DFT results

formula, symmetry, system, functional, remark, result, experimental value
C15 CaAl2, "Fd-3m, #227", -, PBE+D4, -, calculated band gap 0.0 eV, -
Li3PS4, "I-42m, #121", uniaxial [110] strain of +2%, GGA-PBEsol, -, cell volume per atom 19 Å³/atom, -
rocksalt HfN, -, -, GGA-PBE, -, "near-Fermi-level density of states (DOS, window half-width ≈ 0.2 eV) 0.316 states/eV per atom; ⟨vF⟩ 10.58 10⁵ m/s", -
Ta4NbN5, "Amm2, #38", -, GGA-PBEsol, -, largest Nb–ligand distance in the first coordination shell 2.234 Å, -
RuSe2, "Pnnm, #58", -, GGA-PBE, doubtful: it includes the strain energy of another functional's geometry, formation energy from the elements -0.4 eV per atom, "RuSe2 (Pa-3): formation enthalpy -160 kJ/mol (at 298 K, from decomposition pressures)"
SrBeTiPb2, "P4/nmm, #129", "(001)-plane biaxial strain: +1.5%, cell clamped out of plane", GGA-PBEsol, doubtful, "near-Fermi-level density of states (DOS, window half-width ≈ 0.2 eV) 0.731 states/eV per atom; maximum site-projected spin moment 0.794 Bohr magnetons", -
In4Te, "P-42_1c, #114", -, r²SCAN, doubtful: it includes the strain energy of another functional's geometry, formation energy from the elements 0.0 eV per atom, -
CdHgTe2, "P3m1, #156", -, DFT-LDA, doubtful: the gap is so narrow that the bands may be crossed or inverted, calculated Eg^dir 0.042 eV, -
SnSi3Ge4, "I-42m, #121", +3.6% [001]/[110] shear strain, SevenNet-0 (machine-learned potential), -, strain energy per atom 2.512 meV atom⁻¹; τ 0.955 GPa, -
Tl2ClI, R-3m, -, RPBE, -, calculated Eg^dir 2.701 eV, -
Co8Ge5Si3, "R3, #146", pressure: 9 GPa, GGA-PBE, -, cell volume per atom 11 Å³/atom, -
BiSbSe3, Cm, -, MACE-MPA-0 (machine-learned potential), doubtful: it includes the strain energy of another functional's geometry, formation energy from the elements -0.3 eV per atom, -